Calculated properties

Calculations on HfNi₆Si₄ (P6̄m2, #187) with r2SCAN, from the Fermi surface yield an average plasma frequency of 3.15 eV. With r2SCAN, from the Fermi surface, we obtain for Hf₃Ni₄Si₄ (Immm, #71) an average plasma frequency of 1.92 eV. Calculations on CoRuAl2 (Fm-3m) with r2SCAN, from the Fermi surface yield an average plasma frequency of 5.21 eV. With r2SCAN, from the Fermi surface, we obtain for SrCu₂Si (Cmcm, #63) an average plasma frequency of 5.05 eV. Calculations on Ba₂HfTaO₆ (Fm3̄m, #225) with r2SCAN, from the Fermi surface yield an average plasma frequency of 3.59 eV. Calculations on LaIr₂ (Fd3̄m, #227) with r2SCAN, from the Fermi surface yield an average plasma frequency of 2.51 eV. Calculations on ScHf₃Al₈ (R3m, #160) with r2SCAN, from the Fermi surface yield an average plasma frequency of 2.50 eV. With r2SCAN, from the Fermi surface, we obtain for ThRu₂Si₂ (I4/mmm, #139) an average plasma frequency of 4.51 eV. With r2SCAN, from the Fermi surface, we obtain for Ta₃W₂Ni₄ (P4/mmm, #123) an average plasma frequency of 3.81 eV. Calculations on Mn₃Ir₅ (Cmmm, #65) with r2SCAN, from the Fermi surface yield an average plasma frequency of 4.69 eV. With r2SCAN, from the Fermi surface, we obtain for FeRu₃Al₄ (Im3̄m, #229) an average plasma frequency of 4.39 eV. Calculations on Os₅ZnAl₇ (I4mm, #107) with r2SCAN, from the Fermi surface yield an average plasma frequency of 4.10 eV. Calculations on L12 scandium trialuminide with r2SCAN, from the Fermi surface yield an average plasma frequency of 5.94 eV. Calculations on LuNi (Cmcm, #63) with r2SCAN, from the Fermi surface yield an average plasma frequency of 4.70 eV. Calculations on MnP-type NiSi (Pnma) with PBEsol, from the Fermi surface yield an average plasma frequency of 5.32 eV. Experiment gives NiSi (Pnma) a plasma energy of 3.8 eV (Drude fit to optical constants). With r2SCAN, from the Fermi surface, we obtain for MoAlSi (Fdd2, #43) an average plasma frequency of 3.38 eV. Calculations on AcAl₃ (P6₃/mmc, #194) with r2SCAN, from the Fermi surface yield an average plasma frequency of 3.46 eV. With r2SCAN, from the Fermi surface, we obtain for Co₂VGa (Fm3̄m, #225) an average plasma frequency of 2.81 eV. With r2SCAN, from the Fermi surface, we obtain for Co₂BeAl (Fm3̄m, #225) an average plasma frequency of 5.87 eV. Calculations on Ta₂FeOsAl₂ (C2/m, #12) with r2SCAN, from the Fermi surface yield an average plasma frequency of 3.77 eV. Calculations on TaWCuAl3 (P63mc) with r2SCAN, from the Fermi surface yield an average plasma frequency of 3.25 eV. Calculations on TaOsIr₂ (P4/mmm, #123) with r2SCAN, from the Fermi surface yield an average plasma frequency of 6.02 eV. With r2SCAN, from the Fermi surface, we obtain for Mo₄Si₇ (P4̄c2, #116) an average plasma frequency of 2.17 eV. With r2SCAN, from the Fermi surface, we obtain for TiNiCu2 (Pmmn) an average plasma frequency of 3.72 eV.